First-principles data

When O6ScTaZr (space group P-31c) (using the ScTiTaO6 cell parameters) is calculated with r2SCAN meta-GGA, the elastic constant C13 is 167.2 GPa, the elastic constant C33 is 257.2 GPa, the elastic constant C44 is 116.4 GPa, the Poisson's ratio (Hill average) is 0.319, the longitudinal speed of sound in a polycrystal is 7.460 km/s and the transverse speed of sound in a polycrystal is 3.847 km/s.
We ran BLYP+D3(BJ) on ordered Mg0.25Hg0.75S (space group R3m) ((0001)-plane biaxial strain: +2.4%) and found that its energy relative to the unstrained cell is 7.605 meV/atom and its mean in-plane stress, positive in tension is 1.963 GPa.
When Ge4Ru (space group P3121) is calculated with SevenNet-0 (machine-learned potential), the shear modulus (Hill average) is 10.76 GPa, the Young's modulus (Hill average) is 31.09 GPa, the elastic constant C11 is 103.7 GPa, the elastic constant C12 is 82.29 GPa, the elastic constant C13 is 89.84 GPa and the elastic constant C33 is 117.3 GPa.
We ran DFT (PBEsol) on SrCd2Sb2 (space group P-3m1) and found that its volume is 29.7 Å³ per atom. As measured, it has a volume of 30.04 Å³/atom (diffraction).